First-principles data

compound, symmetry, system, measured, functional, remark, volume per atom [Å³ per atom]
Li3Ti3Ir3SnSi2, Imm2, +2.25% biaxial strain in the (100) plane, -, r2SCAN+D3(BJ)-ATM+SOC, -, 14
F2Rb, "I4/mmm, no. 139", -, -, r²SCAN, -, 19
V4GaSnC2, P-6m2, -, -, HSE, -, 12
AgAuCa2Co2Ge4, "C222, no. 21", -, -, r²SCAN, not the ground state; doubtful, 19
BLiO2, "I-42d, no. 122", -, BLiO2 (P21/c): volume 9.26 Å³/atom (diffraction), SevenNet-0 (machine-learned potential), -, 7
K2MgP2Sr, "P-4m2, no. 115", -, -, PET-MAD-S 1.6 (machine-learned potential), -, 30
Ta2V3, Fmmm, at 12 GPa, -, SevenNet-0 (machine-learned potential), -, 14
FeIr4, "R-3m, no. 166", -, -, r2SCAN+rVV10, -, 14
α-Pt2Si, -, -, volume 15.49 Å³/atom (diffraction), AM05, -, 15
Zn8S6TeSe, Pm, -, -, GGA-PBEsol, -, 21
Cd2O3Sr, "P-3m1, no. 164", -, -, GGA-PBEsol, -, 14
Ga2Se3, "R-3c, no. 167", -, Ga2Se3 (Cc): volume 24.56 Å³/atom (diffraction), TM, -, 21
CaS2Sn, "P4/mmm, no. 123", +1.5% equibiaxial strain in (001), -, BEEF-vdW, -, 25
Sn3STe2, Cm, -, -, GGA-PBEsol, -, 28
AsIn4P2Sb, "P3m1, no. 156", -, -, DFT-LDA, -, 28
Ba3Pb2S8Sr, "C2, no. 5", -, -, PET-OMat-S (machine-learned potential), -, 31
GaSnTi4, "C2/m, no. 12", -, -, rev-vdW-DF2, -, 17
SiV5, "Cmmm, no. 65", -, -, HSE12s, -, 13
Al2Hf, "P6/mmm, no. 191", -, -, OFR2, -, 17
Br5Li3Tl2, "C2/m, no. 12", -, -, GGA-PBEsol, -, 27
ordered MgS0.5Te0.5, "R3m, no. 160", -, -, r2SCAN+D3(BJ), -, 27
Al4Ge2Y3, "P-62m, no. 189", -, -, DFT-LDA, -, 19
InV2, "I4/mmm, no. 139", -, -, r²SCAN, -, 16
Hg3S2Te2Zn, "Pmm2, no. 25", +1.2% equibiaxial strain in (001), -, GGA-PBEsol, -, 28
Ag2FrRbTe2, "P-3m1, no. 164", at a pressure of 3 GPa, -, GGA-PBEsol, -, 32
Mo4Ni3, P6/mmm, -, -, GGA-PBEsol, -, 13
CuHg2ScSe4, "I-4, no. 82", -, -, SevenNet-l3i5 (machine-learned potential), -, 28
Rh5Sn, "R32, no. 155", -, -, GGA-PBEsol, -, 14
rhombohedral BaTiO3, R3m, -, volume 12.83 Å³/atom (diffraction), BEEF-vdW, -, 14
Al4SiGe3P4, Cm, -, -, r²SCAN, -, 21
In2Ga2N3Sb, R3m, -, -, PET-OMat-S (machine-learned potential), -, 18
CoCr2, "Fd-3m, no. 227", -1.5% equibiaxial strain in (111), -, HSE, -, 11